Relaxed structures from a DFT study of interstitial P in Sb2Te3 (R-3m)

They can include metastable forms and reference structures, such as a clean host or a free molecule. Learned potentials proposed many of the starting structures, and made any amorphous part.

A periodic cell (1 P, 20 Sb and 30 Te atoms, atomic moments summing to 0.6 μB), relaxed in r2SCAN+rVV10 with forces of up to 0.14 eV/Å left:
51
Lattice="10.7161 -3.7122 0 -4.2864 2.4748 -10.3073 0 14.8487 0" pbc="T T T"
Te 4.32 2.559 -10.295
Te 4.228 9.905 -10.305
Te 2.085 13.636 -10.287
Sb 2.265 1.308 -8.376
Sb -0.02 4.873 -8.388
Sb 4.292 4.999 -8.354
Sb -2.205 8.532 -8.374
Sb 2.061 8.645 -8.369
Sb 6.33 8.65 -8.369
Sb -0.195 12.244 -8.389
Sb 4.172 12.387 -8.368
Sb -2.272 15.915 -8.399
Sb 6.494 1.174 -8.341
P -1.182 14.134 -6.806
Te 4.347 0.044 -6.663
Te -2.132 3.639 -6.664
Te 2.19 3.814 -6.694
Te -0.083 7.389 -6.668
Te -2.221 10.947 -6.722
Te 2.012 11.179 -6.668
Te 6.275 11.193 -6.679
Te 6.396 3.719 -6.638
Te 4.211 7.491 -6.621
Te 0.766 0.444 -6.011
Te 4.292 9.861 -3.756
Te 6.391 -1.296 -3.681
Te 4.286 2.401 -3.744
Te 8.564 2.459 -3.686
Te 2.127 6.153 -3.732
Te 6.441 6.196 -3.712
Te -0.025 9.899 -3.71
Te 2.194 13.485 -3.655
Te -0.041 2.583 -3.597
Te 8.558 9.916 -3.643
Sb 2.108 8.626 -2.074
Sb 2.146 1.215 -1.986
Sb 6.373 1.178 -2.016
Sb 4.27 4.921 -2.034
Sb 8.543 4.932 -1.989
Sb -0.055 4.981 -1.96
Sb 6.374 8.663 -2.005
Sb 4.263 12.312 -1.967
Sb -0.044 12.367 -1.976
Sb 8.513 -2.474 -1.872
Te 2.161 3.651 -0.079
Te 4.251 7.338 -0.099
Te 2.075 11.069 -0.088
Te 4.264 -0.067 -0.019
Te 6.409 3.713 -0.032
Te -0.007 7.493 -0.024
Te 10.646 11.141 -0.037

A periodic cell (1 P, 20 Sb and 30 Te atoms, net moment 1 μB), relaxed in HSE06 with forces of up to 0.10 eV/Å left:
51
Lattice="10.7161 -3.7122 0 -4.2864 2.4748 -10.3073 0 14.8487 0" pbc="T T T"
Te 4.237 9.902 -10.296
Te 2.089 13.64 -10.276
Sb 2.28 1.315 -8.378
Sb -0.032 4.87 -8.398
Sb 4.292 4.99 -8.372
Sb -2.202 8.532 -8.378
Sb 2.059 8.638 -8.388
Sb 6.302 8.628 -8.397
Sb -0.207 12.242 -8.371
Sb 4.169 12.382 -8.383
Sb -2.287 15.875 -8.393
Sb 6.495 1.156 -8.349
Te -2.222 10.934 -6.751
P -1.14 14.154 -6.826
Te 4.344 0.051 -6.69
Te -2.144 3.646 -6.694
Te 6.402 3.712 -6.678
Te 2.202 3.813 -6.724
Te -0.077 7.389 -6.703
Te 4.211 7.48 -6.657
Te 2.02 11.176 -6.698
Te 6.268 11.177 -6.712
Te 0.798 0.452 -6.035
Te 4.282 2.406 -3.713
Te 8.554 2.467 -3.654
Te 2.136 6.172 -3.698
Te 6.445 6.217 -3.67
Te -0.019 9.897 -3.676
Te 4.293 9.865 -3.712
Te 6.382 -1.279 -3.649
Te -0.041 2.569 -3.582
Te 8.554 9.923 -3.604
Te 2.196 13.485 -3.627
Sb 2.099 8.621 -2.06
Sb 2.152 1.222 -1.974
Sb 6.357 1.175 -2.004
Sb 4.266 4.929 -2.011
Sb 8.541 4.926 -1.974
Sb -0.065 4.971 -1.976
Sb 6.367 8.674 -1.996
Sb 4.26 12.327 -1.956
Sb -0.036 12.367 -1.974
Sb 8.505 -2.485 -1.852
Te 2.167 3.644 -0.095
Te 4.26 7.338 -0.1
Te 2.075 11.077 -0.076
Te 4.261 -0.053 -0.024
Te 8.614 0.089 -0.006
Te 6.408 3.719 -0.027
Te -0.005 7.498 -0.032
Te 10.639 11.146 -0.047

A periodic cell (1 P, 20 Sb and 30 Te atoms, charge +1, net moment 2 μB), relaxed in HSE06:
51
Lattice="10.7161 -3.7122 0 -4.2864 2.4748 -10.3073 0 14.8487 0" pbc="T T T"
Te -2.175 6.196 -10.283
Sb -0.015 4.787 -8.526
Sb 2.127 1.167 -8.409
Sb 6.391 1.213 -8.4
Sb 4.195 4.93 -8.434
Sb 2.22 8.71 -8.401
Sb 6.37 8.76 -8.421
Sb -0.038 12.411 -8.393
Sb 4.235 12.397 -8.367
Sb -2.199 16.084 -8.333
Sb -2.364 8.813 -8.156
Te 2.114 3.615 -6.782
Te 4.221 -0.004 -6.682
Te -2.186 3.738 -6.712
Te 6.252 3.76 -6.692
Te 4.28 7.456 -6.722
Te 2.076 11.165 -6.69
Te 6.35 11.187 -6.667
Te -2.317 11.332 -6.665
Te -0.046 14.863 -6.688
Te 0.653 6.942 -6.521
P -1.363 8.098 -5.86
Te 6.41 -1.275 -3.752
Te 4.258 9.832 -3.758
Te -0.013 2.485 -3.668
Te 4.252 2.48 -3.654
Te 8.589 2.456 -3.656
Te 6.397 6.146 -3.684
Te -0.064 9.874 -3.697
Te 8.569 9.871 -3.708
Te 2.121 13.613 -3.72
Te 2.201 6.151 -3.568
Sb 8.541 -2.486 -2.051
Sb 4.264 12.321 -2.112
Sb 6.374 1.204 -2.023
Sb 2.121 1.273 -2.007
Sb 8.55 4.952 -1.968
Sb 6.366 8.636 -2.036
Sb 2.159 8.662 -1.958
Sb 0.011 12.413 -2.042
Sb -0.005 4.937 -1.944
Sb 4.285 4.979 -1.916
Te 4.25 -0.088 -0.102
Te 8.512 7.47 -0.066
Te 6.374 11.09 -0.07
Te 8.521 -0.025 -0.046
Te 6.392 3.664 -0.033
Te 10.656 3.755 -0.038
Te 4.224 7.435 -0.021
Te 10.663 11.147 -0.022
Te 2.121 11.175 -0.039

A periodic cell (1 P, 20 Sb and 30 Te atoms, charge +1), relaxed in HSE06:
51
Lattice="10.7161 -3.7122 0 -4.2864 2.4748 -10.3073 0 14.8487 0" pbc="T T T"
Te 2.107 6.1 -10.306
Te -2.171 6.175 -10.28
Sb 0.008 4.724 -8.564
Sb 4.241 4.922 -8.495
Sb 6.37 8.763 -8.476
Sb -0.02 12.466 -8.482
Sb 2.153 1.166 -8.371
Sb 6.463 1.252 -8.35
Sb 2.222 8.687 -8.363
Sb 4.208 12.36 -8.42
Sb -2.208 16.06 -8.392
Sb -2.286 8.96 -7.88
Te 2.133 3.614 -6.773
Te 4.274 7.481 -6.765
Te 4.226 -0.064 -6.715
Te -2.188 3.662 -6.723
Te 6.277 3.763 -6.653
Te 2.031 11.161 -6.725
Te 6.311 11.173 -6.722
Te -0.066 14.838 -6.736
Te -2.407 11.488 -6.582
Te 0.65 6.981 -6.496
P -1.238 8.212 -5.609
Te -0.153 9.808 -3.883
Te 4.248 9.828 -3.775
Te 6.389 -1.243 -3.736
Te 4.282 2.444 -3.652
Te 0.009 2.503 -3.652
Te 6.381 6.127 -3.678
Te 8.537 9.948 -3.701
Te 2.105 13.668 -3.701
Te 8.524 2.361 -3.61
Te 2.219 6.075 -3.59
Sb 4.216 12.288 -2.176
Sb 8.533 -2.432 -2.1
Sb -0.022 12.564 -2.064
Sb 6.406 1.187 -1.958
Sb 4.317 4.931 -1.982
Sb 8.575 4.911 -1.993
Sb 2.236 8.578 -1.957
Sb 6.354 8.608 -1.98
Sb 2.158 1.345 -1.918
Sb -0.01 4.919 -1.929
Te 4.202 7.44 -0.123
Te 8.482 7.449 -0.126
Te 6.345 11.11 -0.066
Te 10.637 11.125 -0.066
Te 2.091 11.164 -0.088
Te 4.214 -0.103 -0.048
Te 8.536 -0.037 -0.025
Te 10.694 3.735 -0.02

A periodic cell (1 P, 20 Sb and 30 Te atoms, charge +1), relaxed in DD-RSH-CAM with forces of up to 0.11 eV/Å left:
51
Lattice="10.7161 -3.7122 0 -4.2864 2.4748 -10.3073 0 14.8487 0" pbc="T T T"
Te 4.343 2.515 -10.257
Te -2.118 6.152 -10.253
Te -4.221 9.91 -10.275
Te 4.3 9.981 -10.278
Te 2.185 13.643 -10.289
Te 6.459 -1.106 -10.213
Te 2.183 6.159 -10.236
Sb -2.199 8.695 -8.362
Sb 6.399 8.675 -8.405
Sb -0.03 12.419 -8.373
Sb 2.156 1.242 -8.267
Sb -0.032 4.849 -8.263
Sb 4.352 4.997 -8.317
Sb 2.146 8.685 -8.349
Sb 4.309 12.416 -8.286
Sb -2.155 16.04 -8.332
Sb 6.458 1.346 -8.177
Te -2.227 11.209 -6.742
Te 4.294 0.027 -6.561
Te -2.146 3.695 -6.577
Te 2.162 3.717 -6.594
Te 0.093 7.417 -6.594
Te 4.297 7.48 -6.646
Te 2.148 11.172 -6.566
Te 6.441 11.175 -6.615
Te -0.025 14.844 -6.635
Te 6.442 3.808 -6.519
P 1.161 9.239 -4.714
Te 2.319 5.948 -3.758
Te -0.718 10.446 -3.792
Te 6.504 -1.195 -3.677
Te 4.374 2.441 -3.669
Te 4.493 9.857 -3.733
Te 0.055 2.486 -3.644
Te 8.645 2.467 -3.626
Te 6.419 6.13 -3.607
Te 2.137 13.612 -3.614
Te 8.607 10.005 -3.55
Sb 2.272 8.538 -2.407
Sb 2.201 1.266 -1.973
Sb 4.308 12.398 -1.982
Sb 8.568 -2.381 -1.934
Sb 6.456 1.245 -1.923
Sb 0.029 4.932 -1.919
Sb 4.305 4.898 -1.888
Sb 8.46 4.916 -1.885
Sb 6.453 8.688 -1.862
Sb -0.029 12.605 -1.732
Te 4.338 -0.023 -0.012
Te 4.268 7.423 -0.032
Te 2.195 11.136 -0.008

A periodic cell (1 P, 20 Sb and 30 Te atoms, net moment 1 μB), relaxed in DD-RSH-CAM:
51
Lattice="10.7161 -3.7122 0 -4.2864 2.4748 -10.3073 0 14.8487 0" pbc="T T T"
Te 4.325 2.522 -10.261
Te -2.138 6.156 -10.283
Te 0.058 9.86 -10.269
Te 4.306 9.955 -10.281
Te 2.179 13.654 -10.289
Te 6.454 -1.128 -10.236
Te 2.192 6.147 -10.25
Sb -2.161 8.663 -8.36
Sb 6.409 8.676 -8.412
Sb 0.007 12.407 -8.386
Sb 2.159 1.278 -8.267
Sb -0.028 4.919 -8.308
Sb 4.343 5.001 -8.307
Sb 2.136 8.679 -8.339
Sb 4.295 12.43 -8.317
Sb -2.143 16.066 -8.32
Sb 6.442 1.306 -8.225
Te -2.213 11.192 -6.75
Te 4.283 0.043 -6.56
Te -2.146 3.716 -6.586
Te 2.147 3.751 -6.593
Te 6.444 3.774 -6.552
Te 0.033 7.401 -6.648
Te 4.323 7.468 -6.632
Te 2.13 11.198 -6.637
Te 6.434 11.164 -6.64
Te -0.01 14.863 -6.63
P 1.327 9.234 -4.442
Te -0.692 10.403 -3.818
Te 6.485 -1.221 -3.694
Te 4.349 2.427 -3.68
Te 0.046 2.475 -3.673
Te 2.296 6.031 -3.662
Te 4.448 9.85 -3.657
Te 2.155 13.591 -3.652
Te 8.626 2.477 -3.648
Te 6.403 6.152 -3.618
Te 8.585 9.998 -3.567
Sb 2.286 8.578 -2.141
Sb 2.174 1.244 -1.987
Sb 4.294 12.411 -1.967
Sb 8.576 -2.382 -1.946
Sb 6.447 1.233 -1.944
Sb 4.309 4.875 -1.902
Sb 8.468 4.936 -1.917
Sb 0.013 4.955 -1.937
Sb 6.478 8.704 -1.873
Sb -0.034 12.555 -1.795
Te 4.326 -0.017 -0.027
Te 0.046 7.428 -0.003
Te 2.163 11.141 -0.036

A periodic cell (1 P, 20 Sb and 30 Te atoms, charge -1), relaxed in DD-RSH-CAM:
51
Lattice="10.7161 -3.7122 0 -4.2864 2.4748 -10.3073 0 14.8487 0" pbc="T T T"
Te 4.321 2.559 -10.282
Sb 0 4.884 -8.383
Sb 6.315 8.637 -8.403
Sb 2.069 8.661 -8.367
Sb -0.23 12.271 -8.387
Sb 4.16 12.39 -8.384
Sb -2.293 15.912 -8.405
Sb 6.485 1.174 -8.344
Sb 2.26 1.274 -8.348
Sb 4.296 5 -8.332
Sb -2.2 8.556 -8.328
P -1.211 14.141 -6.843
Te 4.34 0.035 -6.651
Te -2.128 3.633 -6.688
Te 2.207 3.774 -6.683
Te -2.248 10.979 -6.696
Te 2.032 11.177 -6.684
Te 6.264 11.197 -6.706
Te 6.409 3.715 -6.61
Te -0.05 7.405 -6.646
Te 4.22 7.515 -6.603
Te 0.755 0.441 -6.022
Te 6.447 6.163 -3.755
Te 4.293 9.857 -3.753
Te 6.371 -1.284 -3.678
Te 4.288 2.387 -3.742
Te 8.571 2.433 -3.682
Te 2.142 6.123 -3.747
Te -0.033 9.881 -3.736
Te -0.009 2.595 -3.566
Te 8.55 9.932 -3.64
Te 2.213 13.523 -3.642
Sb 2.102 8.609 -2.084
Sb 2.151 1.231 -1.958
Sb 6.361 1.181 -2.01
Sb 4.282 4.946 -2.023
Sb 8.537 4.924 -2.01
Sb 6.353 8.649 -2.022
Sb -0.043 12.374 -2.005
Sb 8.508 -2.474 -1.872
Sb -0.07 4.956 -1.931
Sb 4.258 12.318 -1.942
Te 2.179 3.652 -0.056
Te 4.26 7.333 -0.134
Te 2.073 11.071 -0.11
Te 10.634 11.155 -0.066
Te 4.266 -0.06 -0.008
Te 6.426 3.706 -0.021
Te 8.527 7.426 -0.006
Te 0.001 7.505 -0.008
Te 6.374 11.145 -0.004

A periodic cell (1 P, 20 Sb and 30 Te atoms, charge -3), relaxed in DD-RSH-CAM:
51
Lattice="10.7161 -3.7122 0 -4.2864 2.4748 -10.3073 0 14.8487 0" pbc="T T T"
Te 4.289 9.917 -10.302
Te -4.28 17.277 -10.293
Sb -2.163 8.377 -8.596
Sb 2.245 1.407 -8.494
Sb 4.072 12.475 -8.468
Sb 0.02 4.849 -8.411
Sb 2.134 8.711 -8.36
Sb 6.467 1.137 -8.318
Sb 4.347 5.086 -8.316
Sb 6.686 8.71 -8.031
Sb -0.248 12.559 -7.982
Sb -2.188 15.727 -7.968
Te -0.042 7.326 -6.769
Te 4.219 0.107 -6.73
Te 6.437 3.691 -6.697
Te 2.192 3.825 -6.666
Te -2.133 10.496 -6.737
Te -2.139 3.74 -6.606
Te 2.07 11.182 -6.613
Te 5.972 11.531 -6.595
P -2.204 13.531 -6.62
Te 4.278 7.552 -6.519
Te 0.456 15.166 -6.536
Te 4.322 2.41 -3.758
Te 2.218 6.149 -3.81
Te 2.105 13.496 -3.812
Te 6.475 -1.217 -3.658
Te -0.01 2.48 -3.71
Te 8.589 2.484 -3.703
Te 6.465 6.21 -3.673
Te 4.333 9.836 -3.736
Te 0.01 9.926 -3.695
Te 8.584 9.996 -3.492
Sb 2.129 1.201 -2.153
Sb 0.053 4.991 -2.067
Sb 2.168 8.697 -2.052
Sb 4.25 12.367 -2.065
Sb 8.583 4.923 -2.034
Sb 4.281 4.989 -2.008
Sb 6.371 1.184 -1.949
Sb 6.449 8.647 -1.894
Sb 0.045 12.376 -1.902
Sb 8.578 -2.451 -1.802
Te 2.178 3.508 -0.221
Te 2.159 11.069 -0.162
Te 4.214 -0.071 -0.095
Te 0.062 7.44 -0.079
Te 6.289 11.245 -0.103
Te 8.684 0.18 -0.012
Te 6.436 3.757 -0.007
Te 4.275 7.42 -0.036

A periodic cell (1 P, 20 Sb and 30 Te atoms, net moment 1 μB), relaxed in DD-RSH-CAM:
51
Lattice="10.7161 -3.7122 0 -4.2864 2.4748 -10.3073 0 14.8487 0" pbc="T T T"
Te 4.321 2.562 -10.294
Te 4.23 9.904 -10.303
Te 2.089 13.638 -10.291
Sb 2.266 1.308 -8.378
Sb -0.019 4.873 -8.39
Sb 4.291 5 -8.351
Sb -2.205 8.533 -8.376
Sb 2.064 8.64 -8.371
Sb 6.33 8.651 -8.371
Sb -0.196 12.247 -8.388
Sb 4.173 12.386 -8.367
Sb -2.268 15.91 -8.4
Sb 6.488 1.172 -8.339
P -1.194 14.128 -6.799
Te 4.333 0.046 -6.658
Te -2.136 3.637 -6.674
Te 2.188 3.804 -6.693
Te -0.083 7.388 -6.673
Te -2.219 10.951 -6.73
Te 2.012 11.171 -6.675
Te 6.28 11.194 -6.682
Te 6.397 3.717 -6.644
Te 4.212 7.495 -6.615
Te 0.766 0.439 -6.013
Te 4.293 9.858 -3.756
Te 6.389 -1.293 -3.677
Te 4.289 2.399 -3.744
Te 8.563 2.458 -3.684
Te 2.132 6.157 -3.732
Te 6.444 6.198 -3.71
Te -0.023 9.901 -3.708
Te 2.19 13.493 -3.654
Te -0.038 2.576 -3.6
Te 8.558 9.921 -3.63
Sb 2.109 8.627 -2.073
Sb 2.147 1.218 -1.985
Sb 6.372 1.179 -2.013
Sb 4.272 4.922 -2.033
Sb 8.544 4.931 -1.989
Sb -0.054 4.98 -1.966
Sb 6.373 8.664 -2.005
Sb 4.26 12.312 -1.969
Sb -0.042 12.367 -1.973
Sb 8.513 -2.471 -1.87
Te 2.16 3.651 -0.08
Te 4.254 7.338 -0.099
Te 2.076 11.068 -0.087
Te 4.264 -0.064 -0.023
Te 6.411 3.714 -0.032
Te -0.007 7.494 -0.024
Te 10.645 11.142 -0.034

A periodic cell (1 P, 20 Sb and 30 Te atoms, charge +1, net moment 2 μB), relaxed in DD-RSH-CAM:
51
Lattice="10.7161 -3.7122 0 -4.2864 2.4748 -10.3073 0 14.8487 0" pbc="T T T"
Te -2.175 6.195 -10.287
Sb -0.016 4.785 -8.529
Sb 2.123 1.167 -8.4
Sb 6.389 1.214 -8.39
Sb 4.194 4.935 -8.428
Sb 2.213 8.71 -8.396
Sb 6.368 8.763 -8.415
Sb -0.04 12.408 -8.382
Sb 4.237 12.397 -8.358
Sb -2.2 16.089 -8.324
Sb -2.346 8.812 -8.157
Te 2.111 3.617 -6.753
Te -2.184 3.747 -6.679
Te 6.255 3.762 -6.665
Te 4.279 7.458 -6.687
Te 2.077 11.167 -6.653
Te -0.049 14.864 -6.651
Te 4.219 0 -6.645
Te 6.35 11.191 -6.63
Te -2.319 11.339 -6.632
Te 0.651 6.931 -6.51
P -1.369 8.099 -5.848
Te 6.413 -1.274 -3.789
Te 4.259 9.833 -3.791
Te 2.125 13.612 -3.758
Te 8.583 2.448 -3.681
Te -0.011 2.486 -3.7
Te 4.256 2.479 -3.688
Te 6.401 6.144 -3.715
Te -0.066 9.878 -3.724
Te 8.569 9.871 -3.743
Te 2.208 6.147 -3.593
Sb 8.542 -2.487 -2.059
Sb 4.265 12.322 -2.12
Sb 6.375 1.201 -2.029
Sb 2.121 1.269 -2.015
Sb -0.009 4.939 -1.95
Sb 8.552 4.949 -1.973
Sb 6.366 8.634 -2.044
Sb 2.153 8.666 -1.968
Sb 0.012 12.413 -2.049
Sb 4.293 4.973 -1.92
Te 4.248 -0.095 -0.105
Te 8.511 7.474 -0.065
Te 6.375 11.091 -0.07
Te 8.519 -0.026 -0.045
Te 6.392 3.663 -0.034
Te 10.653 3.756 -0.038
Te 4.224 7.435 -0.022
Te 10.664 11.148 -0.022
Te 2.121 11.177 -0.037

A periodic cell (1 P, 20 Sb and 30 Te atoms, charge +1), relaxed in DD-RSH-CAM:
51
Lattice="10.7161 -3.7122 0 -4.2864 2.4748 -10.3073 0 14.8487 0" pbc="T T T"
Te -2.208 6.209 -10.286
Sb 0.012 4.724 -8.574
Sb 4.247 4.928 -8.475
Sb 6.389 8.736 -8.461
Sb 2.135 1.15 -8.368
Sb 2.235 8.682 -8.428
Sb -0.034 12.417 -8.43
Sb 4.234 12.375 -8.418
Sb -2.213 16.066 -8.359
Sb 6.422 1.237 -8.323
Sb -2.282 8.859 -7.915
Te 2.106 3.62 -6.763
Te 4.21 -0.051 -6.66
Te -2.168 3.686 -6.696
Te 4.279 7.5 -6.74
Te 2.03 11.151 -6.715
Te 6.316 11.173 -6.684
Te -0.073 14.835 -6.689
Te 6.231 3.776 -6.607
Te -2.361 11.431 -6.588
Te 0.697 6.928 -6.505
P -1.182 8.159 -5.609
Te 6.405 -1.243 -3.756
Te 4.239 9.833 -3.807
Te -0.138 9.886 -3.83
Te 4.267 2.45 -3.688
Te 8.535 2.422 -3.708
Te 0.007 2.493 -3.677
Te 6.377 6.145 -3.69
Te 8.53 9.94 -3.722
Te 2.112 13.669 -3.723
Te 2.214 6.095 -3.601
Sb 4.235 12.278 -2.163
Sb 8.531 -2.452 -2.054
Sb -0.003 12.512 -2.081
Sb 6.41 1.199 -2.018
Sb 2.15 1.328 -1.959
Sb 0.002 4.91 -1.955
Sb 8.555 4.935 -2.004
Sb 2.182 8.622 -1.967
Sb 6.348 8.627 -2.009
Sb 4.293 4.946 -1.942
Te 4.228 -0.108 -0.071
Te 4.181 7.442 -0.09
Te 8.49 7.463 -0.113
Te 6.354 11.116 -0.068
Te 2.088 11.176 -0.1
Te 8.522 -0.026 -0.024
Te 6.4 3.633 -0.028
Te 10.704 3.729 -0.003
Te 10.641 11.161 -0.022

A periodic cell (20 Sb and 30 Te atoms), relaxed in HSE06:
50
Lattice="10.7161 -3.7122 0 -4.2864 2.4748 -10.3073 0 14.8487 0" pbc="T T T"
Te 2.158 6.186 -10.303
Sb 0.038 4.925 -8.403
Sb 4.306 4.939 -8.399
Sb 6.449 8.665 -8.351
Sb 0.022 12.391 -8.399
Sb 4.295 12.376 -8.377
Sb -2.136 16.09 -8.357
Sb 2.176 1.228 -8.322
Sb 6.474 1.236 -8.347
Sb -2.122 8.662 -8.286
Sb 2.169 8.672 -8.298
Te 4.285 0.01 -6.675
Te -2.15 3.72 -6.679
Te 2.145 3.723 -6.686
Te 6.427 3.724 -6.664
Te 0 7.442 -6.659
Te 4.273 7.445 -6.671
Te -2.164 11.168 -6.675
Te 2.13 11.171 -6.676
Te 6.416 11.15 -6.682
Te -0.008 14.855 -6.683
Te 6.449 -1.234 -3.663
Te 2.179 6.175 -3.654
Te 6.455 6.19 -3.653
Te 0.022 9.895 -3.655
Te 4.303 9.889 -3.656
Te 8.598 9.899 -3.657
Te 2.162 13.619 -3.656
Te 0.028 2.476 -3.648
Te 4.32 2.467 -3.643
Te 8.603 2.463 -3.64
Sb 8.584 -2.464 -2.019
Sb 0.012 4.963 -1.964
Sb 4.303 4.968 -2.01
Sb 8.613 4.962 -1.987
Sb 0.008 12.396 -1.986
Sb 4.289 12.377 -2.036
Sb 2.166 1.269 -1.927
Sb 6.449 1.262 -1.939
Sb 2.169 8.665 -1.947
Sb 6.434 8.662 -1.925
Te 0.008 0.006 -0.014
Te 4.293 0.016 -0.004
Te 8.582 0.009 -0.01
Te 2.158 3.718 -0.004
Te 0.005 7.434 -0.015
Te 4.288 7.434 -0.03
Te 8.573 7.434 -0.019
Te 2.146 11.141 -0.011
Te 6.434 11.141 -0.006

A periodic cell (1 P, 20 Sb and 30 Te atoms, charge +1), relaxed in DD-RSH-CAM:
51
Lattice="10.7161 -3.7122 0 -4.2864 2.4748 -10.3073 0 14.8487 0" pbc="T T T"
Te -2.171 6.192 -10.275
Sb -0.011 4.74 -8.562
Sb 4.241 4.927 -8.478
Sb 6.373 8.764 -8.459
Sb -0.033 12.454 -8.473
Sb 2.14 1.167 -8.357
Sb 2.218 8.685 -8.359
Sb 4.202 12.368 -8.413
Sb -2.218 16.063 -8.386
Sb 6.452 1.254 -8.331
Sb -2.275 8.948 -7.929
Te 2.124 3.624 -6.751
Te 4.228 -0.058 -6.682
Te -2.181 3.671 -6.697
Te 4.282 7.47 -6.736
Te 2.033 11.165 -6.7
Te 6.306 11.181 -6.691
Te -0.073 14.837 -6.712
Te 6.281 3.77 -6.631
Te -2.384 11.48 -6.57
Te 0.648 6.952 -6.49
P -1.255 8.209 -5.617
Te -0.127 9.809 -3.886
Te 6.392 -1.243 -3.762
Te 4.253 9.819 -3.807
Te 4.286 2.439 -3.682
Te 0.016 2.5 -3.678
Te 6.393 6.135 -3.696
Te 8.536 9.934 -3.726
Te 2.106 13.67 -3.719
Te 8.531 2.369 -3.634
Te 2.222 6.08 -3.607
Sb 4.221 12.288 -2.181
Sb 8.536 -2.43 -2.103
Sb -0.028 12.544 -2.067
Sb 6.4 1.187 -1.966
Sb 4.32 4.925 -1.982
Sb 8.574 4.916 -1.994
Sb 2.217 8.582 -1.98
Sb 6.349 8.617 -1.992
Sb 2.151 1.333 -1.93
Sb -0.017 4.922 -1.938
Te 4.219 -0.113 -0.061
Te 4.204 7.427 -0.108
Te 8.486 7.45 -0.115
Te 6.352 11.118 -0.062
Te 10.64 11.137 -0.063
Te 2.091 11.166 -0.079
Te 8.535 -0.039 -0.03
Te 6.397 3.629 -0.002
Te 10.696 3.734 -0.018
